{"compound": "FeCoTe2", "space_group": "P-4m2", "system": "isolated sheet, 2 ML", "method": "DFT-LDA", "remark": "doubtful", "energy of cleavage [J/m^2]": 0.50}
{"compound": "antimonselite (antimony(III) selenide)", "system": "isolated sheet, 1L", "method": "r2SCAN+D4", "ionization potential [eV]": 5.37, "experiment": "Sb2Se3 (orthorhombic, Pbnm setting, Pnma): ionisation energy = 5.13 eV ((100) face, XPS valence band edge and secondary electron cut-off)"}
{"compound": "MgZnTe2", "space_group": "R3m", "system": "(11-20) surface, 11.0 Å film", "method": "r2SCAN meta-GGA", "remark": "doubtful: it includes the strain energy of another functional's geometry", "surface energy per unit area [J/m^2]": 0.33}
{"compound": "Sb2S3 (antimony(III) sulfide)", "space_group": "R-3m", "method": "r2SCAN+D4", "volume per atom [Å³ per atom]": 24.4, "experiment": "Sb2S3 (Pnma): volume = 24.25 Å³/atom (173 K, diffraction)"}
{"compound": "monoclinic gallia(100) slab", "system": "11.9 Å thin film", "method": "GGA-PBEsol", "theoretical energy band gap [eV]": 2.20, "experiment": "bulk Ga2O3 (β, C2/m): optical gap = 4.7 eV (single crystal, (100) face, UV transmission)"}
{"compound": "Mn2Ru3(001) slab", "space_group": "Immm", "system": "13.3 Å thin film", "method": "GGA-PBE", "remark": "not the ground state", "vacuum work function [eV]": 4.29}
{"compound": "WO2", "space_group": "P63/mmc", "system": "sheet, 4 layers", "method": "PBE0@PBE", "theoretical Eg^dir [eV]": 2.994}
{"compound": "ilmenite-type manganese metagermanate", "space_group": "R-3", "method": "GGA-PBEsol", "cell parameter a [Å]": 5.011, "cell length c [Å]": 14.32, "experiment": "a = 5.013 Å (ilmenite, high-pressure phase)"}